Crystal & Symmetry & Method & Remark & Result & lab value \\
\hline
AlGa$_2$N$_3$ & Imm2 & HSE06 & - & computed smallest direct gap 3.77 eV; D$_{calc}$ 5.23 g cm⁻³; formation energy ΔE$_{cp}$ relative to the most competing phases 15 meV per atom & AlGa2N3 (alloy, P63mc): band gap 4.09 eV (film, photoluminescence peak) \\
Ga$_2$Ca$_2$O$_5$ & Ima2 & HSE06 & - & computed smallest direct gap 4.03 eV; computed SOC-corrected band gap 4.03 eV; D$_{calc}$ 4.57 g cm⁻³; formation energy ΔE$_{cp}$ relative to the most competing phases 24 meV per atom & - \\
AlMg$_2$AgS$_4$ & I$\bar{4}$2m & HSE06 & - & computed smallest direct gap 3.76 eV; computed SOC-corrected band gap 3.54 eV & - \\
ZnBaOS & Cmcm & HSE06 & - & computed smallest direct gap 3.76 eV; computed SOC-corrected band gap 3.37 eV & band gap 3.9 eV (powder, diffuse reflectance) \\
Ca$_3$Cs$_4$F$_{10}$ & I4/mmm & HSE06 & - & computed smallest direct gap 8.51 eV & - \\
rock salt SrTe & - & HSE06 & - & computed smallest direct gap 3.29 eV & smallest direct gap 3.6 eV (optical spectroscopy) \\
beta-ZrI$_2$ & - & HSE06 & - & computed smallest direct gap 0.76 eV; computed SOC-corrected band gap 0.66 eV & band gap 0.1 eV (β (WTe2 type), approximate, electrical) \\
Ba$_2$GeO$_4$ & Pna2$_1$ & HSE06 & - & computed smallest direct gap 5.83 eV & - \\
Ca$_2$BiO$_6$As & Cmc2$_1$ & HSE06 & - & computed smallest direct gap 4.58 eV; computed SOC-corrected band gap 4.16 eV & - \\
Na$_3$SF & Pnma & HSE06 & - & computed smallest direct gap 3.78 eV & - \\
PdMgSm$_2$O$_6$ & P2$_1$/c & HSE06 & 4f levels left out & computed smallest direct gap 3.42 eV; computed SOC-corrected band gap 3.38 eV & - \\
Al$_6$Ge$_5$ & R$\bar{3}$c & r2SCAN+rVV10 & - & computed smallest direct gap 0.97 eV & - \\
ferroelectric Ta$_2$Bi$_2$SrO$_9$ & - & HSE06 & - & computed smallest direct gap 3.75 eV & band gap 3.94 eV (photoconductivity) \\
Ag2HgGeTe4 & I-4 & HSE06 & - & computed smallest direct gap 0.52 eV & - \\
Fe2Ge3O8 & P63mc & HSE06 & - & computed smallest direct gap 1.94 eV; D$_{calc}$ 5.52 g cm⁻³; formation energy ΔE$_{cp}$ relative to the most competing phases 52 meV per atom & - \\
ordered MgTe$_{0.25}$Se$_{0.75}$ & Pmn2$_1$ & HSEsol & - & computed smallest direct gap 3.38 eV; D$_{calc}$ 3.48 g cm⁻³; formation energy ΔE$_{cp}$ relative to the most competing phases 26 meV per atom & - \\